Simulation summary

Be31FeO32 (Fmm2) | r2SCAN | volume per atom 7.3 Å³/atom
NaTc3P2 (C2/m) | r2SCAN | volume per atom 17.0 Å³/atom
InTe2Se (P21/c) | r2SCAN+rVV10 | volume per atom 31.4 Å³/atom
Y6CoBi2 (P-62m) | r2SCAN | volume per atom 28.1 Å³/atom
Sc2Ir5GeB2 (P4/mbm) | r2SCAN | volume per atom 13.4 Å³/atom
Mn2RuSn3 (Cmmm) | r2SCAN | volume per atom 19.9 Å³/atom
Cu6TaNbTe8 (P-4m2) | r2SCAN | volume per atom 26.5 Å³/atom
Cu2VO3(AsO4) (Cc) | r2SCAN+U+rVV10 | volume per atom 12.7 Å³/atom
Zr2CBi (P63/mmc) | r2SCAN | volume per atom 18.8 Å³/atom
YMnGe (Pnma) | r2SCAN | volume per atom 20.0 Å³/atom; vs lab value: volume 19.69 Å³/atom (diffraction)
Bi4Sb2Te3 (P-3m1) | rev-vdW-DF2 | volume per atom 33.6 Å³/atom
Zr36Be (P-3m1), no spin | r2SCAN | volume per atom 23.2 Å³/atom
Li3Sc5S8 (R-3m) | r2SCAN+rVV10 | volume per atom 17.4 Å³/atom
AgSb2F12 (P-1) | r2SCAN+rVV10 | volume per atom 13.7 Å³/atom; vs lab value: volume 14.65 Å³/atom (diffraction)
Sr3Hf2O7 (Cmc21) | r2SCAN | volume per atom 14.6 Å³/atom
Ba2Si3O8 (P21) | r2SCAN | volume per atom 15.7 Å³/atom; vs lab value: volume 15.67 Å³/atom (diffraction)